Crystal & Symmetry & System & Theory & Remark & Result & experiment \\
\hline
Sr2OI2 & Cmmm & - & LDA (VWN) & - & mean electron mass 0.65 m_e & - \\
Mn$_5$Sn$_3$ & #193 & - & PET-OMat-S (machine-learned potential) & - & energy of formation 0.17 eV/atom & - \\
Zn$_2$SnSiO$_6$ & #146 & - & rigid-ion Morse (force field) & - & bulk modulus 159 GPa & - \\
zinc(II) selenide & - & -1.5% biaxial strain in the (001) plane & GGA-PBE & - & computed band gap 1.15 eV & unstrained ZnSe (F-43m): band gap = 2.7 eV (bulk) \\
VNiSi & #216 & - & GGA-PBEsol & - & net moment 0.31 μB/atom & - \\
HfN & P-6m2 & - & r²SCAN & - & density of states at the Fermi level 0.868 states/eV per atom; energy relative to the P63/mmc structure 389.0 meV/atom & - \\
Cr$_3$FeAs$_4$ & #10 & - & PET-OMat-S (machine-learned potential) & - & bulk modulus 98 GPa & - \\
HfGeSi$_2$O$_8$ & #35 & - & GW (G0W0@PBEsol) & - & computed band gap 4.93 eV & - \\
TaInPCl & - & 2D form, +3% biaxial strain in its plane & GGA-PBE & - & mean distance to the nearest neighbour 2.549 Å; height between the outermost atoms 5.853 Å; shortest distance from P to its first shell of neighbours 2.481 Å; longest distance from P to its first shell of neighbours 2.638 Å & - \\
MgAg$_3$ & #221 & on the lattice of MgPd3 & r²SCAN & - & mean distance to the nearest neighbour 2.781 Å; mean distance from the Ag site to its 12 nearest neighbours 2.781 Å & - \\
Sn$_2$ZrPtS$_4$Se$_4$ & - & 2D form, +0.75% uniaxial strain in its plane, at right angles to a shortest lattice vector & GGA-PBEsol & - & energy relative to the unstrained cell 0.470 meV/atom; uniaxial stress, positive in tension 0.499 N/m & - \\
MgCuCl$_4$ & - & 2D form & AM05 & - & net moment 0.17 μB/atom & - \\
NaFeHf$_2$O$_6$ & #121 & - & GGA-PBEsol & not the ground state & density 7.379 g/cm³; mean distance to the nearest neighbour 2.106 Å; lattice constant a 5.443 Å; lattice constant c 8.080 Å; mean distance from the Fe site to its 4 nearest neighbours 2.051 Å & - \\
RuRhCo$_6$ & #25 & - & r²SCAN & - & density of states within about 0.2 eV of the Fermi level 0.944 states/eV per atom; spin polarisation near the Fermi level -33.27 %; largest spin moment on one atom 1.895 μB & - \\
NiCuAl2 & Imm2 & - & r²SCAN & - & computed band gap 0.00 eV & - \\
Mn$_2$FeCo & #123 & +2% uniaxial strain along [001], other dimensions held & SCAN & - & net moment 1.80 μB/atom & - \\
Pd3Pt & Pm-3m & on the lattice of Fe3Pt & SevenNet-l3i5 (machine-learned potential) & - & bulk modulus 429 GPa & - \\
Eu$_2$CdB$_6$O$_{12}$ & #148 & - & PBE+U & - & energy of formation -2.87 eV/atom & - \\
zirconium orthosilicate & #3 & - & GGA-PBE & doubtful: it includes the strain energy of another functional's geometry & energy of formation -2.92 eV/atom & ZrSiO4 (zircon, I41/amd): formation enthalpy = -2033.4 kJ/mol \\
NbWS$_4$ & - & 2D form, +1% biaxial strain in its plane & GFN1-xTB (tight binding) & - & computed band gap 0.00 eV & - \\
Pd4SiGe3 & P21/m & at 6 GPa & r²SCAN & - & volume 15.2 Å³/atom & - \\
1T-hafnium(IV) selenide & - & at 2 GPa & HSE & doubtful: the step to a band edge, which was taken from another method's bands, may not hold here & computed smallest direct gap 1.970 eV & HfSe2 (1T, P-3m1) at ambient pressure: smallest direct gap = 2.02 eV (reflectivity) \\
indium(III) phosphide & - & +1% uniaxial strain along [111] & GGA-PBEsol & - & hole mass (harmonic mean over directions) 0.108 m_e; energy relative to the unstrained cell 0.834 meV/atom; uniaxial stress, positive in tension 1.071 GPa & unstrained InP (F-43m): hole mass = 0.4 m_e (averaged) \\
W3MoRu2 & Amm2 & - & SCAN & - & density of states within about 0.2 eV of the Fermi level 0.745 states/eV per atom & - \\
NaSr2LaTi4O12 & P-42m & -1.6% biaxial strain in the (001) plane & GGA-PBE & - & strain normal to the (001) plane 1.196 % & - \\
Tb$_5$Co$_2$Pb & #140 & - & GGA-PBE & - & energy of formation -0.27 eV/atom & - \\
TaIr & #123 & - & PET-OMat-S (machine-learned potential) & - & bulk modulus 261 GPa & - \\
Ba$_3$GeS$_4$ & #221 & - & GGA-PBE & - & computed smallest direct gap 1.390 eV & - \\
gamma-trisilicon tetranitride & #227 & - & GGA-PBEsol & doubtful & hole mass (harmonic mean over directions) 0.764 m_e & - \\
Sn$_2$FeNbO$_6$ & #123 & - & GGA-PBEsol & - & density of states within about 0.2 eV of the Fermi level 0.342 states/eV per atom; largest spin moment on one atom 2.397 μB & - \\
Zr3GeO8 & Pmm2 & - & rigid-ion Morse (force field) & doubtful: it relaxed to a cell whose proportions differ from the given one's by over 8% & volume 11.2 Å³/atom & Zr3GeO8 (I-42m): volume = 10.91 Å³/atom (diffraction) \\
Pb$_2$HgS$_2$Te & #156 & - & PBE+D3(BJ) & - & elastic constant C44 13.25 GPa; Poisson's ratio (Hill average) 0.378; longitudinal speed of sound in a polycrystal 2.213 km/s; transverse speed of sound in a polycrystal 0.980 km/s; elastic Debye temperature 105.8 K & - \\